Simulation summary

Formula  Symmetry  Case  Method  Remark  Result  lab value
tetragonal Ti-Rh-Co compound TiRhCo2  P4/mmm  Fe dopant on a Rh site, 1 in 8  r2SCAN+rVV10  -  spin polarisation near the Fermi level -80.78 %; largest spin moment on one atom 2.357 μB  -
trigonal TiHf2SSe5  P3m1  -  TASK  -  calculated widest gap near the Fermi level 0.475 eV; calculated gap between filled and empty levels 0.475 eV  -
NiWO4  P21/c  (001) surface, 10.0 Å film  r2SCAN meta-GGA  -  ionization potential 6.9 eV  -
cubic barium ruthenium antimonide BaRu4Sb12  Im-3  Os dopant on a Ru site, 1 in 8  HSE06 hybrid DFT  doubtful: it includes the strain energy of another functional's geometry  substitution energy 0.8 eV  -
Th3P4-type Th3As4  -  -  r2SCAN meta-GGA  -  lattice constant a 8.905 Å  a = 8.842 Å
Sr3Mg2Cu2As4  P-3m1  -  HSE06 hybrid DFT  -  energy of formation -1.0 eV per atom  -
orthorhombic AsNF2  Cmc2_1  -  DD-RSH-CAM  -  calculated band gap 7.7 eV  -
monoclinic In-Sn compound In8Sn3  C2/m  -  r2SCAN meta-GGA  -  volume 27 Å³ per atom  -